CrIr4 (I4/m) | SevenNet-l3i5 (machine-learned potential) | G_VRH: 131.9 GPa | Hill-averaged Young's modulus: 349.9 GPa | C11: 478.9 GPa | C12: 238.1 GPa | C13: 293.1 GPa | C33: 413.1 GPa
TaCr2C (Cmmm) | LDA | DOS within ~0.2 eV of EF: 0.936 states/eV per atom | ⟨vF⟩: 2.261 10⁵ m/s
CH3N3O2S (P-1), uniaxial strain ∥ [001]: +3%, transverse dimensions constant | rVV10 (remark: doubtful) | harmonic mean of the directional hole effective masses: 4.875 m_e
Mg3HfTi2Ag6 (Cmmm), uniaxially strained by -2% along [100] | HISS | net spin moment: 0.28 Bohr magnetons per atom
WMo2Si2C5 (P3m1) | r²SCAN (remark: doubtful: two programs disagree under PBEsol) | optical extinction coefficient at a wavelength of 589 nm: 2.178
U3O8 (P-62m), started as Amm2 | GGA-PBEsol | volume: 14.8 Å3/atom [experiment: U3O8 (C222): volume = 15.08 Å³/atom (diffraction)]
Ga5NPAs3 (P1), ordered P1 structure with 45% unlike-atom pairs | HSE06 | mass density: 5.244 g cm⁻³ | mean distance to the closest neighbouring atom: 2.239 angstrom | lattice parameter a: 6.602 angstrom | unit-cell edge length b: 7.657 angstrom | cell length c: 8.478 angstrom
HfTaSnTe6 (P3m1), uniaxially strained by +1.5% along [1-100] | rev-vdW-DF2 | volume: 29.9 Å3/atom
CdAl4SbAs3Se (Pm), biaxial ε∥ = +2.25%, (100) plane | HSE06 | lattice parameter a: 7.058 angstrom | unit-cell edge length b: 4.220 angstrom | cell length c: 17.57 angstrom | mass density: 4.138 g cm⁻³ | mean distance to the closest neighbouring atom: 2.508 angstrom | shortest Cd–X distance (X in the first shell): 2.644 angstrom
La2Fe2SiGe3 (P-1) | r2SCAN+rVV10 | DOS within ~0.4 eV of EF: 0.548 states/eV per atom
phi-AgIn2 (I4/mcm), uniaxially strained by -1.5% along [001] | LDA | volume: 20.9 Å3/atom [experiment: unstrained AgIn2 (I4/mcm): volume = 22.17 Å³/atom (diffraction)]
Cd5Zn2Se3Te4 (R3m) | GGA-PBEsol | E_f: -0.45 eV atom⁻¹